{"compound": "Cd2ZnTe2Se", "space_group": "No. 156", "system": "(10-10) surface", "method": "r²SCAN+rVV10", "surface energy [J m⁻²]": 0.54}
{"compound": "Ba2NiWO6", "space_group": "Fm-3m", "observed": "band gap = 3.2 eV (powder, UV-visible diffuse reflectance)", "method": "HSE", "theoretical min. direct gap [eV]": 4.63}
{"compound": "Fe13Ir3", "space_group": "No. 221", "method": "r²SCAN", "highest magnetic moment on any atom [Bohr magnetons]": 2.99, "volume magnetization μ_0M [T]": 2.28, "Fermi-level spin polarization magnitude [%]": 28, "ferromagnetic stabilization energy relative to the lowest competing magnetic order [meV per magnetic atom]": 147}
{"compound": "chalcopyrite BeSnAs2", "space_group": "I-42d", "system": "wavelength: 589", "method": "HSE06 with independent particles, at long wavelengths", "zero-frequency refractive index n(0) from HSE06 bands in the IPA": 3.20, "zero-frequency IPA birefringence from the HSE06 band structure": 0.137}